Calculated properties

When ZnSO4 [F-43m, no. 216] is calculated with DFT-r2SCAN, the G-modulus is 10 GPa and the Young's modulus E is 28 GPa. We ran derived from r2SCAN and from diffusion Monte Carlo on cohesion (with LDA's fixed nodes) on YAB (YAl3(BO3)4) and found that its DMC cohesive energy density is 0.751 eV/Å³. When Sc3TiO6 [R-3, no. 148] is calculated with DFT-r2SCAN (remark: the magnetic order is undecided), the largest atom-resolved magnetic moment is 0.67 μB, the saturation magnetic polarisation Js is 0.10 T and the energetic preference for ferromagnetism over the lowest-lying alternative ordering is 0.0 meV per magnetic atom. When Li2NiGe2 [I4_1/amd, no. 141] is calculated with DFT-r2SCAN, the G-modulus is 47 GPa and the Young's modulus E is 117 GPa. We ran r2SCAN+rVV10 on ThRhSb [F-43m] and found that its formation energy per atom is -1.16 eV/atom. We ran r2SCAN+rVV10 on the (001) face of ordered CuTe0.75S0.25 [Pmm2, no. 25] and found that its surface energy σ is 0.24 J/m^2. When MgAl2Se4 [I-4, no. 82] is calculated with AFQMC on cohesion (with the RPA's size correction), the E_coh (AFQMC) is 3.94 eV/atom and the proportion of the cohesion energy arising from correlation effects is 33.9 %. We ran DFT-HSE06 on stannite Ag2CdGeSe4 and found that its computed VBM–CBM gap is 0.88 eV. When GdY3V4O16 [C222, no. 21] is calculated with r2SCAN+U, the formation energy per atom is -3.21 eV/atom. We ran DFT-PBEsol on ScZr2N [Cmmm] and found that its density ρ is 5.66 g/cm³, its energy above the lowest-energy combination of other phases is 78 meV/atom and its D(EF) is 0.70 per eV per atom. When HfCoGe [Pnma, no. 62] (no spin) is calculated with DFT-r2SCAN, the formation energy per atom is -0.61 eV/atom. We ran r2SCAN+U on Ca(VO)2(PO4)2 [Fdd2, no. 43] and found that its formation energy per atom is -2.73 eV/atom. We ran r2SCAN+rVV10 on RbTl2GeS3 [C2/m] and found that its formation energy per atom is -0.71 eV/atom. When Ag2GaBS4 [I-4, no. 82] is calculated with DFT-r2SCAN, the computed VBM–CBM gap is 2.11 eV. When β-AgGaO2 is calculated with DFT-r2SCAN, the total magnetic moment per atom is 0.00 μ_B/atom. We ran the RPA on formation and cohesion (on r2SCAN's orbitals) on Ir9In5B4 [P-62m, no. 189] (remark: from fcc In) and found that its RPA formation energy is -0.231 eV/atom. We ran r2SCAN+U on KNiPO4 [Pna21] and found that its mean atomic volume is 14.0 A^3/atom. In experiments on it, the volume is 14.12 Å³/atom (diffraction). We ran DFT-r2SCAN on Ti2V2Co [I4/mmm, no. 139] and found that its mean atomic volume is 13.9 A^3/atom. We ran DFT-r2SCAN on the (102) face of Sc2Rh3Au3 [Pmmm, no. 47] and found that its surface energy σ is 1.84 J/m^2. We ran r2SCAN+rVV10 on LiGaSnSe4 [I-4, no. 82] and found that its formation energy per atom is -0.76 eV/atom. We ran DFT-r2SCAN on Cs3MnH5 [I4/mcm, no. 140] and found that its computed electronic band gap of the fully H-deintercalated structure is 0.00 eV. We ran DFT-r2SCAN on HfAs2 [Pnma, no. 62] and found that its formation energy per atom is -0.85 eV/atom. When TiFePt2 [I4/mmm] is calculated with DFT-r2SCAN, the bulk modulus B0 is 219 GPa. We ran DFT-r2SCAN on Ag2HgSiSeS3 [Cm, no. 8] and found that its density ρ is 5.56 g/cm³, its energy above the lowest-energy combination of other phases is 29 meV/atom and its atomisation energy per atom is 3.17 eV/atom.